- GaSbSeTe2 (space group Imm2): PBEsol (remark: doubtful) density of states within about 0.4 eV of the Fermi level 0.371 states/eV per atom
- ordered Mo0.75W0.25Se2, nanosheet: WC electron affinity 3.82 eV
- Cd2TeSe (space group P-4m2): PBE energy of mixing from CdTe and CdSe in the F-43m structure 13.60 meV/atom
- β-FeB (space group Pnma), (001) surface, 8.0 Å film: PBEsol work function 4.68 eV [measured: FeB (Pnma): work function 3.6 eV]
- Hf2ZrSe6 (space group P-3m1), P substituting for Se (site 2 of 3), 16.7% P: PBE+D3(BJ) lattice constant a 3.689 Å, lattice constant c 17.78 Å, mean distance from the doped site to its 3 nearest neighbours 2.603 Å, change in volume per atom -4.075 %
- Mo2N (space group R-3m): r2SCAN density of states within about 0.2 eV of the Fermi level 0.548 states/eV per atom, mean Fermi velocity 4.048 10⁵ m/s
- Ga2AlN3 (space group P63mc), neutral Li interstitial, 48-atom cell: revPBE computed widest gap near the Fermi level 2.541 eV, computed gap between filled and empty levels 0.000 eV [measured: Ga2AlN3 (alloy, P63mc): band gap 4.09 eV (film, photoluminescence peak)]
- Cs2Se(0 0 1) surface (space group Pnma), 21.4 Å thick film: LDA electron affinity 1.56 eV
- In2Te5 (space group Cmc2_1), nanosheet, 1L: HSE06@PBE electron affinity 3.69 eV
- Cs2AgCuO2(0 1 0) surface (space group C2/m), 11.8 Å thick film: revPBE (remark: doubtful: it includes the strain energy of another functional's geometry) surface energy 0.21 J/m2
- SnGeSSe (space group R3m), neutral Sn interstitial, 28-atom cell: PBEsol (remark: doubtful: it relaxed to a cell whose proportions differ from the given one's by over 8%) computed gap between filled and empty levels 0.000 eV
- Ni2SiO4 (space group Fd-3m): PBEsol (remark: doubtful) computed widest gap near the Fermi level 0.796 eV, computed gap between filled and empty levels 0.796 eV